First-principles data

| crystal | symmetry | system | functional | remark | result | measured |
|---|---|---|---|---|---|---|
| PtCuSn₂ | P3̄m1 | (101̄0) facet, 10.6 Å film | LDA | - | surface energy 1.13 J m-2 | - |
| PtTe | R3̄m | neutral Pt monovacancy, 28-atom cell, Pt-rich | rev-vdW-DF2 | doubtful | defect formation energy 1.87 eV | - |
| Au₂Hg₆SO₃ | Pmm2 | - | LDA | doubtful: it includes the strain energy of another functional's geometry | mixing energy relative to AuHg₃O₂ and AuHg₃S₂ in the Pmma structure 35.81 meV atom⁻¹ | - |
| LiInF₄ | Pbcn | (0 1 0) facet, 17.6 Å film | PBEsol+D3 | - | ionization potential 9.26 eV | - |
| MgCd2Te3 | P3m1 | (11-20) surface, 4.6 Å film | PBE+D3(BJ) | - | theoretical lowest direct bandgap 2.407 eV | - |
| Li₆CdBr₈ | Fm3̄m | - | SevenNet-l3i5+D3(BJ) (machine-learned potential) | - | G_VRH 16.37 GPa; Young's modulus E in the Hill approximation 41.43 GPa; second-order elastic constant C11 48.03 GPa; second-order elastic constant C12 20.13 GPa; second-order elastic constant C44 18.22 GPa; maximum zone-centre vibrational frequency of the computational cell 340.9 cm^-1 | - |
| Pb2SSe | P4/mmm | - | PBEsol | doubtful: the gap is so narrow that the bands may be crossed or inverted | theoretical bandgap 0.07 eV | PbS0.5Se0.5 (alloy, Fm-3m): band gap = 0.33 eV (300 K) |
| hcp Ru | P63/mmc | neutral C interstitial, 36-atom cell, from the pure elements | PBEsol | - | defect formation energy 1.73 eV | - |
| BaSrZrRuO₆ | Cm | - | LDA | - | density of electronic states g(E) within roughly 0.4 eV on either side of the Fermi level 0.371 states/eV per atom; DOS spin polarization near E_F -16.31 %; largest local spin magnetic moment μ_spin 0.933 μB | - |
| TlSrI₃ | Cmcm | - | PBEsol | - | heat of formation -1.43 eV/atom | - |
| ordered Sb₂Se₀.₅S₀.₅Te₂ | Pm | 2D sheet, 2 layers | HSE06 | - | theoretical bandgap 0.74 eV | - |
| rock salt scandium(III) nitride | Fm3̄m | (1 1 0) facet, 6.4 Å film | PBE | - | ionization potential 3.51 eV | - |
| ordered In₀.₂Ga₀.₈P | Cm | (0 1 0) facet, 5.8 Å film | HSE06@PBE | - | theoretical bandgap 1.13 eV | - |
| ordered Sc₀.₅Ga₀.₅N | R3̄m | - | PBEsol | - | volume 10.3 Å³ per atom | - |
| monoclinic zirconium(IV) oxide | P2₁/c | (0 0 1) facet, 5.2 Å film | PBEsol | - | average nearest-neighbor distance ⟨d_NN⟩ 1.975 Å; distance between the top and bottom atomic planes of the slab 4.451 Å; minimum nearest-neighbour distance 1.960 Å | - |
| AuCuHgI4 | P222 | - | PBEsol | doubtful: the gap is so narrow that the bands may be inverted | average electron effective mass 0.11 m_e | - |
| diniobium pentoxide | Pmmn | (0 1 0) facet, 19.3 Å film | r2SCAN | - | electron affinity χ 4.43 eV | Nb2O5 (phase not stated): electron affinity = 4.33 eV |
| titanium orthosilicate | F4̄3m | Al dopant on a Ti site, 1 in 4 | PBEsol | doubtful | net spin magnetization integrated over the cell 0.184 μB; largest local spin magnetic moment μ_spin 0.019 μB | - |
| LaCo2Ge | R-3m | (11-20) surface, 8.1 Å film | LDA | - | workfunction 3.76 eV | - |
| indium mononitride | - | (101̄0) facet, 6.1 Å film | PBEsol | - | ionization potential 5.21 eV | - |
| Si₂CGe | Cm | neutral Ge monovacancy (site 3 of 3), 36-atom cell | LDA | - | mean radial shift ⟨Δr⟩ of the defect's first neighbours (negative if inward) -0.342 Å; maximum host-atom displacement Δr_max 0.540 Å | - |
| TaAsO₅ | P4/nmm | neutral Ta monovacancy, 28-atom cell, from the pure elements | PBEsol | doubtful: it includes the strain energy of another functional's geometry | defect formation energy 18.96 eV | - |
| ordered Si₀.₇₅Ge₀.₂₅O₂ | C2 | Al dopant on a Si site (site 1 of 2), 1 in 12 | PBEsol | - | net spin magnetization integrated over the cell 1 μB; largest local spin magnetic moment μ_spin 0.144 μB | - |
| D023 hafnium trialuminide | - | (1 0 0) facet, 6.0 Å film | PBE | - | average nearest-neighbor distance ⟨d_NN⟩ 2.840 Å; distance between the top and bottom atomic planes of the slab 4.248 Å; minimum nearest-neighbour distance 2.805 Å | - |
| ordered Ta₀.₅Nb₀.₅Ru | P4/mmm | W dopant on a Ta site, 1 in 8 | PBEsol | - | unit cell dimension a 3.016 Å; c-axis lattice parameter 6.825 Å; mean dopant-site bond length (CN = 8) 2.642 Å; atomic volume change ΔΩ/Ω_0 -0.235 % | - |
| Ge₂SiC | P3m1 | - | PBE | - | density of electronic states g(E) within roughly 0.4 eV on either side of the Fermi level 0.151 states/eV per atom | - |
| ScAlGa2O6 | Cm | - | MACE-MPA-0 (machine-learned potential) | - | shear sound speed (polycrystalline) 2.741 km/s; θ_D from the mean sound velocity 418.0 K | - |
| HfTi₂N₃ | Immm | - | PBE | - | volume 10.4 Å³ per atom | - |
| Al₂NP | R3m | (112̄0) facet, 3.5 Å film | PET-OMat-S (machine-learned potential) | - | surface energy 0.40 J m-2 | - |
| Ga₃As₂Sb | I4̄m2 | (1 0 0) facet, 6.3 Å film | MS2 | doubtful: the step to a band edge, which was taken from another method's bands, may not hold here | electron affinity χ 4.70 eV | - |
| ordered Ta₀.₅Nb₀.₅C | P6̄m2 | - | r2SCAN+rVV10 | - | density of electronic states g(E) within roughly 0.4 eV on either side of the Fermi level 0.392 states/eV per atom | - |
| GeSi₂N₄ | P2₁/m | - | CHGNet 0.3.0+D3(BJ) (machine-learned potential) | - | volume 11.1 Å³ per atom | - |